crystal & space group & case & experiment & theory & remark & result \\
\hline
ScFe2Ga4 & I4/mmm & - & - & MS1 & - & density of states within about 0.2 eV of the Fermi energy 0.373 states/eV per atom; spin polarization near the Fermi level -6.54 %; highest spin magnetic moment among all atomic sites 1.921 μB \\
Co3Zn2B2 & Cmmm & spins alternating (100) planes & - & HISS & doubtful: the cell isn't fully relaxed & average volume per atom 10.2 Å³/atom \\
Cd7SSe4Te2 & R-3m & - & - & GGA-PBEsol & - & average volume per atom 23.3 Å³/atom \\
ZnTe & F-43m & +2.4% shear strain between [110] and [001] & - & Stillinger-Weber (force field) & - & strain energy 1.167 meV/atom; τ 0.552 GPa \\
K2CaBr4 & I4/mmm & on the lattice of Rb2CaBr4 & - & GGA-PBEsol & - & average electron effective mass 0.39 m_e \\
L21 Co2FeIn & - & - & - & GGA-PBEsol & - & density of states within about 0.2 eV of the Fermi energy 0.343 states/eV per atom; Fermi velocity averaged over the Fermi surface 5.547 10⁵ m/s; spin polarization near the Fermi level 23.12 %; Hill shear modulus 68.35 GPa; Hill-averaged Young's modulus 182.6 GPa; elastic stiffness c11 237.3 GPa \\
YbPt & Pm-3m & (111) in-plane biaxial strain of -1.2% & unstrained YbPt (Pnma): volume = 20.63 Å³/atom (diffraction) & r2SCAN+rVV10 & - & average volume per atom 18.7 Å³/atom \\
TiV15 & Pm-3m & - & - & PET-OMat-S (machine-learned potential) & - & formation energy 0.02 eV/atom \\
HfZrTi4Mo2C6 & Pm & - & - & GGA-PBEsol & - & density of states within about 0.4 eV of the Fermi energy 0.660 states/eV per atom; spin polarization near the Fermi level 0.84 %; highest spin magnetic moment among all atomic sites 0.213 μB \\
Fe2Pd2Ni3 & C2/m & (001) biaxial strain, ε∥ = +1.6%, ε⊥ = 0 & - & GGA-PBEsol & - & density of states within about 0.2 eV of the Fermi energy 1.001 states/eV per atom; spin polarization near the Fermi level -71.83 %; highest spin magnetic moment among all atomic sites 2.871 μB; strain energy 7.906 meV/atom; mean biaxial stress (tension positive) 6.531 GPa \\
Pb2AlNbO6 & Fm-3m & - & - & revTPSS & - & formation energy -2.16 eV/atom \\
PbBi2O6 & P-31m & - & - & r2SCAN meta-GGA & - & ρ_calc 8.277 g/cm^3; mean distance to the closest neighbouring atom 2.173 Å; lattice parameter along the a axis 5.623 Å; c 5.283 Å; ⟨dNN⟩ (Pb site, 6-fold coordination) 2.553 Å \\
La4PSe3 & I4/mmm & (001) in-plane biaxial strain of +0.75% & - & GGA-PBEsol & - & average volume per atom 27.5 Å³/atom \\
RhNiAgIn3 & Amm2 & (001) in-plane biaxial strain of +2% & - & BEEF-vdW & - & average volume per atom 18.4 Å³/atom \\
ordered Sn0.5Si3.5C & Cm & - & - & GGA-PBEsol & - & density of states within about 0.2 eV of the Fermi energy 0.065 states/eV per atom \\
Sc4CoAg2Ga & R-3m & - & - & r2SCAN meta-GGA & - & average volume per atom 18.4 Å³/atom \\
HfZr7C4N & R3m & - & - & MS-PBEl & - & average volume per atom 15.7 Å³/atom \\
Cu2ZnZrSe4 & I-42m & - & - & r2SCAN meta-GGA & - & formation energy -0.77 eV/atom \\
Sr3WS6 & C2/m & - & - & r2SCAN meta-GGA & - & strong optical absorption onset E_onset at 10 μm⁻¹ 1.030 eV; optical reflectance for 589 nm light 31.63 %; index of refraction at 589 nm 1.898; extinction coefficient κ (λ = 589 nm) 1.645; index of refraction at 193 nm 2.408; extinction coefficient κ (λ = 193 nm) 1.585 \\
La2YScO6 & P2_1/c & (001) in-plane biaxial strain of -0.8% & - & r2SCAN meta-GGA & - & strain energy 1.758 meV/atom; mean biaxial stress (tension positive) -2.245 GPa \\
AgZnNbO4 & I-4 & +0.75% biaxial strain in the (001) plane & - & SG4 & - & strain energy 0.106 meV/atom; mean biaxial stress (tension positive) 0.238 GPa \\
ordered Zr0.75Ti0.25As & P3m1 & at 5 gigapascals & - & HSE06 hybrid DFT & - & density of states within about 0.2 eV of the Fermi energy 0.248 states/eV per atom \\
Ta3Cr5 & Cmmm & - & - & revTPSS & - & density of states within about 0.2 eV of the Fermi energy 0.717 states/eV per atom \\
CaFeSb2O6 & R3 & - & - & DFT-LDA & - & average volume per atom 12.8 Å³/atom \\
Cs2NaCrI6 & P-3m1 & - & - & HSE06 hybrid DFT & - & highest spin magnetic moment among all atomic sites 3.233 μB \\
GaSb (gallium(III) antimonide) & I-4m2 & - & GaSb (F-43m): bulk modulus = 56.5 GPa & GGA-PBEsol & - & bulk modulus B0 62 GPa \\
Na3Ag3Zn2NiO6 & P31m & - & - & GGA-PBEsol & - & formation energy -0.79 eV/atom \\
A15 V3Au & Pm-3n & (111) in-plane biaxial strain of +1.5% & unstrained V3Au (A15, Pm-3n): band gap = 0 eV (a metal, no gap) & HSE06 hybrid DFT & - & calculated band-gap energy 0.00 eV \\
CaNa2Se2 & P-3m1 & lattice parameters set to CaAg2Se2 values & - & vdW-DF3-opt1 & - & calculated minimum vertical band gap 2.723 eV \\
CaAuBi & P6_3mc & (0001) in-plane biaxial strain of -1.5% & unstrained CaAuBi (F-43m): volume = 26.80 Å³/atom (diffraction) & optB86b-vdW & - & average volume per atom 25.5 Å³/atom \\
SnPt4Te10 & C2/m & at 3 gigapascals & - & HSE06+D3(BJ) & - & density of states within about 0.4 eV of the Fermi energy 0.279 states/eV per atom \\
Rb2LaInTe4 & P2/m & - & - & HSE06 hybrid DFT & - & average electron effective mass 0.16 m_e \\